Simulation summary

| Formula | Symmetry | Case | Method | Remark | Result | experimental value |
|---|---|---|---|---|---|---|
| CmCdO2 | P4/mmm, no. 123 | - | LDA+U+SOC | - | largest spin moment on one atom 6.439 μB; largest orbital moment on one atom, in size 0.104 μB | - |
| Cu3Au-type MnNi3 | - | - | MEAM (force field) | - | volume 11 Å³ per atom | volume = 11.60 Å³/atom (diffraction) |
| ordered Ga0.2Al0.8P0.4As0.6(100) surface | I-4m2, no. 119 | film thickness 7.9 Å | LDA | doubtful: it includes the strain energy of another functional's geometry | surface energy 0.9 J/m² | - |
| TiPbO4 | I41md, no. 109 | neutral point defect V_Ti, 24-atom supercell | r2SCAN | doubtful: the cell's symmetry or starting geometry may have kept it from a lower structure | net spin moment of the cell 4 μB | - |
| Sr3RhN3(0001) surface | P63/m, no. 176 | film thickness 7.9 Å | r2SCAN | - | mean distance to the nearest neighbour 2.190 Å; distance between the film's outermost nuclei 5.196 Å; shortest distance between two atoms 1.862 Å | - |
| SrRh2P2 | I4/mmm, no. 139 | - | r2SCAN | - | density of states within about 0.4 eV of the Fermi level 0.631 states/eV per atom | - |
| Ca3Y3AgS8 | R-3m, no. 166 | neutral point defect V_Ca, 30-atom cell, chemical potentials of the pure elements | r2SCAN+rVV10 | - | defect formation energy 4.8 eV | - |
| HfTaB4(11-20) surface | P6/mmm, no. 191 | film thickness 9.3 Å | r2SCAN+SOC | - | density of states within about 0.2 eV of the Fermi level 0.146 states/eV per atom | - |
| IrCo2Al | - | (110)-oriented film, ~7 Å thick, outermost Al replaced by Ga | PBEsol | - | density of states within about 0.2 eV of the Fermi level 1.316 states/eV per atom; spin polarisation near the Fermi level -13.97 %; largest spin moment on one atom 0.694 μB | - |
| MgCd5S4Te2 | P3m1, no. 156 | point defect Sb_Te (next to 4 Cd), 1 in every 8 substituted | PBEsol | doubtful: the moment doesn't fit the electron count, so bands are partly filled on this k-mesh | calculated gap between filled and empty levels 0.000 eV | - |
| InGa3AsSb3 | R3m | neutral In-on-Sb antisite (next to 3 Ga and 1 In), 32-atom cell | HISS | - | density of states within about 0.4 eV of the Fermi level 0.140 states/eV per atom | - |
| Mn2Fe2Co | Fmmm, no. 69 | - | PET-OMat-S (machine-learned potential) | - | bulk modulus 151 GPa | - |